DFT results

With r²SCAN+rVV10, we obtain for Zr$_{3}$Al [#221] a formation energy of -0.31 eV per atom. Calculations on Ga$_{16}$Al$_{16}$BiAs$_{31}$ [#42] with HSEsol yield a formation energy of -0.50 eV per atom. Calculations on AuBr (aurous bromide) [#138] with r²SCAN+rVV10 yield a formation energy of -0.11 eV per atom. In the lab, it shows a formation enthalpy of -14 kJ/mol (powder, 298.15 K, evaluated thermochemical table). Calculations on Zn$_{8}$WP$_{8}$Se$_{7}$S$_{16}$ [#8] (NM calculation) with r²SCAN+D4 yield a formation energy of -0.38 eV per atom. Calculations on layered double perovskite La$_{2}$CuSnO$_{6}$ with r2SCAN yield a formation energy of -2.61 eV per atom. With r²SCAN+rVV10, we obtain for AuCu3-type UGe$_{3}$ [#221] a formation energy of -0.33 eV per atom. In experiments on it, the formation enthalpy is -25.5 kcal/mol, or -0.276 eV/atom (298 K). With PBEsol, we obtain for Ta$_{2}$Nb$_{3}$C$_{4}$ [#12] a formation energy of -0.66 eV per atom. With r2SCAN, we obtain for LaNiGeH [P4/nmm] a formation energy of -0.75 eV per atom. With r²SCAN+rVV10, we obtain for SbC$_{2}$N$_{2}$H$_{5}$F$_{6}$ [#14] a formation energy of -1.27 eV per atom. Calculations on PbTi$_{9}$O$_{20}$ [#12] with r2SCAN yield a formation energy of -3.06 eV per atom. Calculations on Cs$_{5}$Ga$_{3}$Se$_{7}$ [#12] with r²SCAN+rVV10 yield a formation energy of -1.24 eV per atom. Calculations on L12-ordered NiPd$_{3}$ with r2SCAN yield a formation energy of 0.03 eV per atom. With HSE06, we obtain for ordered AlSb$_{0.5}$P$_{0.5}$ [#115] a formation energy of -0.44 eV per atom. With r2SCAN, we obtain for Ba$_{3}$In$_{2}$O$_{6}$ [#139] a formation energy of -2.42 eV per atom. With r²SCAN+rVV10, we obtain for Cd$_{2}$Tl$_{5}$ [#139] a formation energy of 0.03 eV per atom. With r²SCAN+rVV10, we obtain for MnSi8As7S8 [P1] a formation energy of -0.30 eV per atom.